Computed values

SnGe5Pb2 (R3m) by PET-MAD-S 1.6 (machine-learned potential) -> formation energy 0.18 eV/atom
gallium monophosphide (P42/mnm) by PET-OMAD-S (machine-learned potential) -> volume 21.2 Å³/atom [lab value: GaP (F-43m): volume 20.24 Å³/atom (diffraction)]
SrCu2Te2 (P-3m1) by DFT (PBEsol) -> calculated smallest direct gap 0.796 eV
Al4TiGeO10 (Amm2) by r²SCAN+D3(BJ)-ATM -> formation energy -3.02 eV/atom
Sn2SiC (Cm) by DFT (PBEsol) (remark: doubtful: it relaxed to a cell whose proportions differ from the given one's by over 8%) -> density of states within about 0.4 eV of the Fermi level 0.178 states/eV per atom, highest zone-centre vibration of the computed cell 534.5 cm⁻¹
rubidium tribromide (P-1) by hybrid DFT (HSE06) -> formation energy -1.03 eV/atom [lab value: RbBr3 (Pnma): formation enthalpy -100 kcal/mol, or -1.084 eV/atom (298 K)]
dilead trioxide (P21/c), at 4 GPa by DFT (r2SCAN) -> lowest optical phonon at the zone centre (negative if imaginary) 45.25 cm⁻¹, mean electronic relative permittivity 6.647, long-wavelength refractive index (mean over directions) 2.578
Mg5S4Te (I-4m2), +2% biaxial strain in the (001) plane, other dimensions held by r²SCAN+D3(BJ)-ATM -> static dielectric constant 6.9